Simulation summary

compound & space group & case & method & result & lab value \\
\hline
hexagonal Laves phase NbFe₂ & - & - & r²SCAN & DOS within ~0.4 eV of E_F 0.968 states/eV per atom; spin polarization near E_F 23.87 %; highest spin moment of any atom 2.438 Bohr magnetons & - \\
Ge₅C & #189 & (0001) biaxial strain, ε_∥ = +2%, ε_⊥ = 0 & GFN1-xTB (tight binding) & DOS within ~0.4 eV of E_F 0.096 states/eV per atom; total energy per atom referenced to zero strain 9.794 meV/atom; average in-plane stress (tensile positive) 3.705 GPa & - \\
MoIrSiGe & #25 & under 6 GPa & LDA & DOS within ~0.4 eV of E_F 0.528 states/eV per atom & - \\
hafnium tungsten aluminum carbide (Hf₂W₂AlC₃) & #164 & - & rSCAN & DOS within ~0.4 eV of E_F 0.310 states/eV per atom & - \\
FeI2 & P-3m1 & - & r²SCAN+rVV10 & DOS within ~0.4 eV of E_F 0.754 states/eV per atom; highest spin moment of any atom 3.505 Bohr magnetons & ordered moment 3.7 μB (CdI2 type, for Fe) \\
sodium vanadium oxide (NaVO₂) & #12 & +0.5% (001) biaxial strain & PBEsol & DOS within ~0.4 eV of E_F 0.561 states/eV per atom; highest spin moment of any atom 1.506 Bohr magnetons; total energy per atom referenced to zero strain 0.334 meV/atom; average in-plane stress (tensile positive) 1.320 GPa & unstrained NaVO2 (C2/m): ordered moment 0.98 μB (powder, for V) \\
WNiAl₁₀ intermetallic & #149 & - & PBE & DOS within ~0.4 eV of E_F 0.483 states/eV per atom & - \\
vanadium tantalum germanide (VTaGe₄) & #26 & -1% uniaxial strain parallel to [001] & PBEsol & DOS within ~0.4 eV of E_F 0.574 states/eV per atom; total energy per atom referenced to zero strain 0.985 meV/atom; stress along the uniaxial loading direction (positive for tension) -1.950 GPa & - \\